We ran HSEsol on the (010) surface of Ca2NiWO6 [P21/c] (11.0 Å film) and found that its valence band maximum below the vacuum level is 6.43 eV. When AlGa2InO6 (001) [C2/c] (10.4 Å thick film) is calculated with HSE06 hybrid DFT, the valence band maximum below the vacuum level is 7.66 eV. When a (110)-oriented film of CuLa3O6 (~10 Å thick, indexed on the ordered crystal's axes, outermost O replaced by S) is calculated with HSE06 hybrid DFT, the valence band maximum below the vacuum level is 6.34 eV. We ran r2SCAN meta-GGA on the (100) surface of Li4CuNBr2 [Immm] (7.3 Å film) and found that its valence band maximum below the vacuum level is 3.57 eV. When AlInTe2 (11-20) [R3m] (8.1 Å thick film) is calculated with r2SCAN meta-GGA, the valence band maximum below the vacuum level is 5.13 eV. We ran rMS-RPBEl on silver selenate (001) [Fddd] (15.7 Å thick film) and found that its valence band maximum below the vacuum level is 6.02 eV. We ran r²SCAN+rVV10 on AlAg2BO4 (100) [I-4] (12.0 Å thick film) and found that its valence band maximum below the vacuum level is 5.71 eV. We ran HSE06 hybrid DFT on Na2RbSbO4 (100) [I-42m] (14.9 Å thick film) and found that its valence band maximum below the vacuum level is 7.32 eV. When PbCs2Br4 (100) [C2/m] (18.7 Å thick film) is calculated with TASK, the valence band maximum below the vacuum level is 5.64 eV. We ran BEEF-vdW on Zn2BeSeTe2 (11-20) [P3m1] (10.2 Å thick film) and found that its valence band maximum below the vacuum level is 5.61 eV. When potassium hexafluoroantimonate (001) [Fm-3m] (4.5 Å thick film) is calculated with PBEsol+D3(BJ), the valence band maximum below the vacuum level is 9.12 eV. When the (0001) surface of BaAu3Bi3 [P63/m] (7.2 Å film) is calculated with HSEsol+SOC (remark: doubtful: this k-mesh is coarse for a metal), the valence band maximum below the vacuum level is 3.81 eV. When the (110) surface of CsYHgSe3 [Cmcm] (12.2 Å film) is calculated with r2SCAN meta-GGA, the valence band maximum below the vacuum level is 5.37 eV. We ran HSE06 hybrid DFT on InBa2O3F (100) [P4/nmm] (8.3 Å thick film) and found that its valence band maximum below the vacuum level is 5.00 eV. We ran r²SCAN+rVV10 on a 2D sheet of ThCaBr6 [Pmma] (1 ML) (remark: doubtful: a label or description may not fit the structure that was computed) and found that its valence band maximum below the vacuum level is 6.78 eV. When a 2D sheet of SnTiHfS6 [Cm] (2 ML) is calculated with rVV10 (remark: doubtful), the valence band maximum below the vacuum level is 6.60 eV. We ran PBEsol+D4 on Mg2SeTe (11-20) [R-3m] (10.0 Å thick film) and found that its valence band maximum below the vacuum level is 4.63 eV. We ran vdW-DF2 on Rb5Cl4I (100) [C2/m] (13.6 Å thick film) and found that its valence band maximum below the vacuum level is 4.73 eV. When Ba2GeO2Te2 (010) [P2_1/m] (15.9 Å thick film) is calculated with HSE03, the valence band maximum below the vacuum level is 5.12 eV. When MgBaS2 (010) [Pmmn] (12.5 Å thick film) is calculated with r2SCAN meta-GGA, the valence band maximum below the vacuum level is 4.77 eV. When rubidium hydrosulfide (100) [Cmcm] (7.3 Å thick film) is calculated with DFT (PBEsol), the valence band maximum below the vacuum level is 4.21 eV. When BiTlLiCs (11-20) [R3m] (7.3 Å thick film) is calculated with HSE12, the valence band maximum below the vacuum level is 3.35 eV. When chalcopyrite SnCdSb2 (110) (13.8 Å thick film) is calculated with SCAN+rVV10, the valence band maximum below the vacuum level is 4.69 eV. We ran r2SCAN meta-GGA on the (11-20) surface of CsSmS2 [R-3m] (4.2 Å film) and found that its valence band maximum below the vacuum level is 4.92 eV. When a 2D sheet of InSbO3 [R-3] (2 ML) is calculated with HSEsol, the valence band maximum below the vacuum level is 6.25 eV. When AlGeP (11-20) [P3m1] (3.9 Å thick film) is calculated with r2SCAN meta-GGA, the valence band maximum below the vacuum level is 5.46 eV. When AuFrSe (100) [Cmcm] (10.9 Å thick film) is calculated with HSE06 hybrid DFT, the valence band maximum below the vacuum level is 4.44 eV. When the (100) surface of CsCuSe [Cmcm] (5.4 Å film) is calculated with HISS+SOC, the valence band maximum below the vacuum level is 3.21 eV. We ran rev-vdW-DF2 on zirconium disulfide (001) [Fd-3m] (12.9 Å thick film) and found that its valence band maximum below the vacuum level is 6.01 eV. As measured, ZrS2 (P-3m1) has an ionisation energy of 6.9 eV (single crystal, (001) face, photoemission threshold). We ran TASK on CdMgS2 (11-20) [R3m] (6.1 Å thick film) and found that its valence band maximum below the vacuum level is 6.21 eV. We ran DFT (PBEsol) on rutile tin dioxide (101) (10.7 Å thick film) and found that its valence band maximum below the vacuum level is 7.30 eV. Experiment gives SnO2 (rutile, P42/mnm) an ionisation energy of 8.5 eV. We ran DFT (PBEsol) on the (100) surface of Al5P3As2 [C2] (13.2 Å film) and found that its valence band maximum below the vacuum level is 5.06 eV.